Simulation summary

## TiSiO4 [F-43m], at 5 GPa
PBE+SOC results
effective mass of electrons: 3.50 m0

## ordered Mo0.5W0.5Te2, freestanding sheet, under an in-plane biaxial strain of -1.5%
LDA results
remark: without LO-TO splitting
highest optical phonon frequency at Γ: 294 cm⁻¹

## Al2PAs [P-4m2], -1% uniaxial strain along [110]
HSE06@PBE results
calculated Eg: 2.04 eV

## HgTe [P3221], -2% biaxial strain in the (0001) plane
PBEsol results
V/N: 28.5 Å³/atom
measured: unstrained HgTe (F-43m): volume 33.85 Å³/atom (diffraction)

## FeB-type SiTi [Pnma, orthorhombic], -1.5% [100] uniaxial strain
PET-MAD-S 1.6 (machine-learned potential) results
strain energy: 1.737 meV per atom
uniaxial stress (tension positive): -2.458 GPa

## CSi5 [I-4m2]
PET-MAD-S 1.6 (machine-learned potential) results
V/N: 16.4 Å³/atom

## CoFeMn [I4mm, tetragonal], +2% [100] uniaxial strain
PBEsol results
magnetic moment per atom: 2.11 μB/atom

## CoNiSi6Ti [I4mm, tetragonal], +3% [100] uniaxial strain
PBE results
remark: doubtful
strain energy: 5.406 meV per atom

## Ag2Sn3 [P-3m1, trigonal], -3% [11-20] uniaxial strain
LDA results
density of states N(E) averaged over approximately EF ± 0.2 eV: 0.446 states/eV per atom

## AsNiO3 [R3c, rhombohedral]
SevenNet-l3i5 (machine-learned potential) results
remark: not the ground state
bulk elastic modulus: 156 GPa

## anti-K2NiF4-type As2Ca4O
PBE results
remark: without LO-TO splitting
highest optical phonon frequency at Γ: 408 cm⁻¹

## cubic BaTiO3 [Pm-3m], +2% uniaxial strain along [001]
GW (G0W0 from PBE) results
calculated Eg: 2.96 eV
measured: unstrained BaTiO3 (Pm-3m): band gap 3.41 eV (thermal gap from high-temperature equilibrium conductivity (above 600 C), conductivity minimum vs PO2)

## AlBP2 [P-3m1]
PBE+D3(BJ) results
density of states N(E) averaged over approximately EF ± 0.2 eV: 0.299 states/eV per atom

## rock-salt BaSe [Fm-3m]
LDA results
V/N: 34.2 Å³/atom
measured: volume 35.94 Å³/atom (diffraction)

## Bi2STe2, freestanding sheet
PBE results
lowest optical phonon frequency at Γ (imaginary shown as negative): 35.27 cm⁻¹

## C2HfNb [P4/mmm, tetragonal]
PBE results
density of states N(E) averaged over approximately EF ± 0.2 eV: 0.303 states/eV per atom
⟨vF⟩: 6.949 10⁵ m/s
G_Hill: 201.9 GPa
Young's modulus (Voigt–Reuss–Hill average): 485.1 GPa
c11: 524.3 GPa
c12: 169.9 GPa